At the a learned potential, on a structure that the potential relaxed and DFT didn't level, BaAuH2 (space group No. 140) shows a volume by a learned potential, on a structure that it relaxed and DFT didn't of 16.71 Å³ per atom, a formation energy by a learned potential, on a structure that it relaxed and DFT didn't of -0.396 eV per atom and an energy above rivals by a learned potential, on a structure that it relaxed and DFT didn't of 96 meV per atom.
At the a learned potential, on a structure that the potential relaxed and DFT didn't level, BeGeB2O5 (space group P21/c) shows a volume by a learned potential, on a structure that it relaxed and DFT didn't of 10.04 Å³ per atom, a formation energy by a learned potential, on a structure that it relaxed and DFT didn't of -2.475 eV per atom and an energy above rivals by a learned potential, on a structure that it relaxed and DFT didn't of 61 meV per atom.
According to a learned potential, on a structure that the potential relaxed and DFT didn't, Nb2AlCH (space group No. 186) has a volume by a learned potential, on a structure that it relaxed and DFT didn't of 12.02 Å³ per atom, a formation energy by a learned potential, on a structure that it relaxed and DFT didn't of -0.409 eV per atom and an energy above rivals by a learned potential, on a structure that it relaxed and DFT didn't of 129 meV per atom.
At the a learned potential, on a structure that the potential relaxed and DFT didn't level, CaIr2SiB (space group No. 107) shows a volume by a learned potential, on a structure that it relaxed and DFT didn't of 14.68 Å³ per atom, a formation energy by a learned potential, on a structure that it relaxed and DFT didn't of -0.679 eV per atom and an energy above rivals by a learned potential, on a structure that it relaxed and DFT didn't of 89 meV per atom.
At the a learned potential, on a structure that the potential relaxed and DFT didn't level, YRuH3 (space group No. 221) shows a volume by a learned potential, on a structure that it relaxed and DFT didn't of 9.45 Å³ per atom, a formation energy by a learned potential, on a structure that it relaxed and DFT didn't of -0.453 eV per atom and an energy above rivals by a learned potential, on a structure that it relaxed and DFT didn't of 94 meV per atom.
At the a learned potential, on a structure that the potential relaxed and DFT didn't level, Li2SO4 (space group P4/m) shows a volume by a learned potential, on a structure that it relaxed and DFT didn't of 13.88 Å³ per atom, a formation energy by a learned potential, on a structure that it relaxed and DFT didn't of -2.120 eV per atom and an energy above rivals by a learned potential, on a structure that it relaxed and DFT didn't of 48 meV per atom. In experiments on Li2SO4 (P21/c), the volume is 11.70 Å³/atom (diffraction). In experiments on Li2SO4 (β, P21/c), the formation enthalpy is -343.33 kcal/mol.
At the a learned potential, on a structure that the potential relaxed and DFT didn't level, AlTe2I (space group No. 31) shows a volume by a learned potential, on a structure that it relaxed and DFT didn't of 35.53 Å³ per atom, a formation energy by a learned potential, on a structure that it relaxed and DFT didn't of -0.434 eV per atom and an energy above rivals by a learned potential, on a structure that it relaxed and DFT didn't of 88 meV per atom.
At the a learned potential, on a structure that the potential relaxed and DFT didn't level, K2NaB3F12 (space group No. 198) shows a volume by a learned potential, on a structure that it relaxed and DFT didn't of 15.79 Å³ per atom, a formation energy by a learned potential, on a structure that it relaxed and DFT didn't of -3.226 eV per atom and an energy above rivals by a learned potential, on a structure that it relaxed and DFT didn't of 34 meV per atom.